DFT results

We ran WC on ScInN2 (space group R-3m) and found that its atomic volume is 12 Å³ per atom.
When unstrained Si (Fd-3m) is measured, the volume is 20.02 Å³/atom (diffraction). When lonsdaleite Si (+0.5% uniaxial strain along [11-20]) is calculated with DFT-PBE, the atomic volume is 21 Å³ per atom.
When Si5Sn (space group R32) is calculated with PET-MAD-S 1.6 (machine-learned potential), the atomic volume is 18 Å³ per atom.
In the lab, CdTe (F-43m) at ambient pressure shows a volume of 34.01 Å³/atom (diffraction). We ran DFT (r2SCAN) on sphalerite-type CdTe (at 3 GPa) and found that its atomic volume is 33 Å³ per atom.
We ran DFT (LDA) on B4 MgSe (at 3 GPa) and found that its atomic volume is 24 Å³ per atom.
When VGeSi (space group P4/nmm) is calculated with DFT (r2SCAN), the atomic volume is 14 Å³ per atom.
When LaH2 (Fm-3m) is measured, the volume is 15.00 Å³/atom (diffraction). When fluorite-type LaH2 (space group Fm-3m) is calculated with DFT (r2SCAN), the atomic volume is 15 Å³ per atom.
We ran rSCAN on Be2TeS (space group P-4m2) and found that its atomic volume is 18 Å³ per atom.
When TiTaNbAl5 (space group P4/mmm) is calculated with DFT-PBEsol, the atomic volume is 16 Å³ per atom.
We ran DFT-PBEsol on Rb4I3Br (space group Pm-3m) and found that its atomic volume is 47 Å³ per atom.
As measured, CdCN2 (R-3m) has a volume of 13.10 Å³/atom (diffraction). We ran DFT (r2SCAN) on CdCN2 (space group R-3m) and found that its atomic volume is 13 Å³ per atom.
Experiment gives CdS (F-43m) a volume of 24.81 Å³/atom (diffraction). When zinc-blende CdS (space group F-43m) is calculated with DFT-PBEsol, the atomic volume is 25 Å³ per atom.